Simulation summary

Task: estimate the DFT-LDA result for hexagonal CdS.
Answer: bulk modulus 64 GPa
As measured, CdS (P63mc) has a bulk modulus of 60.7 GPa.

Q: What does MACE-MPA-0 (machine-learned potential) give for KPd2O3 (R-3m)?
A: The E_form is -0.9 eV atom⁻¹.

Q: What does mBJ give for ordered Mg0.5Cd0.25Zn0.25S (#99)?
A: The hole effective mass (harmonic mean over directions) is 0.539 m₀.

Task: estimate the GGA-PBEsol result for ordered ZnAl1.5In0.5Se4 (#5).
Answer: average Zn-site bond length (4 nearest neighbors) 2.463 angstrom